Computed values

Formula	Space group	System	Method	Remark	Result	expt.
SiMo4Ge7	Pm	+1.5% biaxial strain in the (001) plane	DFT (PBEsol)	-	volume per atom 16 A^3/atom	-
NbTiHfN$_{3}$	No. 156	-	optB88-vdW	-	volume per atom 11 A^3/atom	-
Hf$_{3}$P$_{2}$Se$_{2}$S	No. 38	pressurized to 6 GPa	DFT (PBE)	-	lattice parameter along the a axis 3.430 Å; unit-cell parameter b 12.40 Å; c-axis length 7.222 Å; crystallographic density D$_{x}$ 8.510 g/cc; average nearest-neighbor distance 2.557 Å; minimum first-shell distance around Se 2.559 Å	-
cubic BAs	F-43m	+3.38% shear strain between [001] and [110]	DFT (PBE)	-	static k value 10	-
HfSnO4	Cmmm	+3% biaxial strain in the (001) plane, other dimensions held	DFT (PBEsol)	-	static k value 20	-
ilmenite-type SnZnO$_{3}$	-	-	DFT (PBEsol)	-	total energy with respect to the R32 structure -5.11 meV per atom	-
Pb4GeSn3	Cm	-	DFT (r2SCAN)	-	volume per atom 37 A^3/atom	-
NiCo$_{3}$Si$_{8}$	No. 12	+2.4% isotropic strain within the (100) plane	GFN1-xTB (tight binding)	-	E$_{strained}$ − E$_{unstrained}$ 10.82 meV per atom; average in-plane stress (σ$_{xx}$ + σ$_{yy}$)/2 (tensile > 0) 4.917 GPa	-
BiVLi$_{2}$O$_{6}$	No. 146	+2% isotropic strain within the (0001) plane	PET-OMAD-S (machine-learned potential)	-	E$_{strained}$ − E$_{unstrained}$ 6.889 meV per atom; average in-plane stress (σ$_{xx}$ + σ$_{yy}$)/2 (tensile > 0) 4.961 GPa	-
Ti$_{8}$N$_{5}$	No. 115	-1.5% isotropic strain within the (100) plane	DFT (LDA)	-	near-Fermi-level density of states (DOS, window half-width ≈ 0.4 eV) 0.562 states/eV per atom	-
ilmenite-type SnMnO$_{3}$	-	-	DFT (LDA)	-	largest local magnetic moment (spin contribution) 4.733 μ_B	-
Ti$_{2}$LaNaO$_{6}$	No. 25	pressurized to 7.5 GPa	DFT (LDA)	-	computed E$_{g}$^dir 2.134 eV	-
In$_{4}$P$_{2}$AsSb	No. 8	-	PET-MAD-S 1.6 (machine-learned potential)	without LO-TO splitting	maximum zone-center phonon frequency (no LO-TO splitting) 304 1/cm	-
L10 NiFe	P4/mmm	+1.5% biaxial strain in the (100) plane	DFT (PBEsol)	-	c-axis length 3.586 Å; crystallographic density D$_{x}$ 8.649 g/cc; average nearest-neighbor distance 2.449 Å; minimum first-shell distance around Ni 2.449 Å; distance from Ni to its farthest first-shell neighbor 2.506 Å; out-of-plane strain normal to (100) -0.756 %	unstrained NiFe (tetrataenite, P4/mmm): a = 2.533, c = 3.582 Å (X-ray diffraction), density = 8.28 g/cm³
Pd$_{3}$LaB	No. 221	pressurized to 16 GPa	LAK	-	computed VBM–CBM gap 0.0 eV	-
Na$_{2}$SbNO$_{6}$	No. 155	-	PET-OMat-S+D3(BJ) (machine-learned potential)	-	compression modulus 25 GPa	-
WSe$_{3}$	No. 191	-	PET-MAD-S 1.6 (machine-learned potential)	-	volume per atom 31 A^3/atom	-
WV	No. 65	-	DFT (PBEsol)	-	lattice parameter along the a axis 3.075 Å; unit-cell parameter b 4.401 Å; c-axis length 4.258 Å; crystallographic density D$_{x}$ 13.53 g/cc; average nearest-neighbor distance 2.626 Å	-
AlYO$_{3}$	No. 155	-3% uniaxial deformation along [0001]	DFT (PBEsol)	doubtful	directionally averaged hole effective mass (harmonic mean) 1.709 m_e	-
Na$_{3}$AsS$_{4}$	No. 215	-	DFT (PBEsol)	doubtful	electron band mass 1.59 m_e	-
Ga$_{6}$P$_{5}$As	No. 156	-	DFT (PBEsol)	-	softest optical mode frequency at q = 0 (negative if unstable) 44.81 1/cm	-
TiO2	Fd-3m	-1.6% uniaxial strain along [001]	PET-MAD-S 1.6 (machine-learned potential)	-	volume per atom 24 A^3/atom	unstrained TiO2 (P42/mnm): volume = 10.38 Å³/atom (diffraction)
ScAuF$_{4}$	No. 166	-	DFT (PBE)	without LO-TO splitting	maximum zone-center phonon frequency (no LO-TO splitting) 444 1/cm	-
In3SbTe6	R3m	on the lattice of Bi3SbTe6	PBE+D3(BJ)	-	computed VBM–CBM gap 0.0 eV	-
BaSrHf2O6	Amm2	-	SevenNet-l3i5 (machine-learned potential)	-	volume per atom 15 A^3/atom	-
CuMgCl$_{4}$	-	sheet	AM05	-	near-Fermi-level density of states (DOS, window half-width ≈ 0.2 eV) 0.632 states/eV per atom; spin polarisation in the vicinity of the Fermi level -94.91 %; largest local magnetic moment (spin contribution) 0.531 μ_B	-
Cu$_{3}$Au$_{7}$	No. 5	+3% isotropic strain within the (100) plane	DFT (PBE)	-	average in-plane stress (σ$_{xx}$ + σ$_{yy}$)/2 (tensile > 0) 2.787 GPa	-
Zn$_{2}$CdMgO$_{4}$	No. 156	P3m1 ordering, 10% unlike pairs	DFT (PBEsol)	-	computed VBM–CBM gap 0.3 eV	-
ZrO2	P42/nmc	-2.4% biaxial strain in the (001) plane	DFT (PBE)	-	E$_{strained}$ − E$_{unstrained}$ 22.64 meV per atom; average in-plane stress (σ$_{xx}$ + σ$_{yy}$)/2 (tensile > 0) -13.50 GPa	-
ordered CuCl$_{0.25}$I$_{0.75}$	No. 8	-	vdW-DF	-	electron band mass 0.22 m_e	-
TiPbY$_{2}$O$_{6}$	No. 155	-	MACE-MPA-0+D3(BJ) (machine-learned potential)	without LO-TO splitting	maximum zone-center phonon frequency (no LO-TO splitting) 662 1/cm	-
B2 FeCo	No. 221	pressurized to 5 GPa	SevenNet-l3i5 (machine-learned potential)	-	volume per atom 10 A^3/atom	FeCo (Pm-3m) at ambient pressure: volume = 11.66 Å³/atom (diffraction)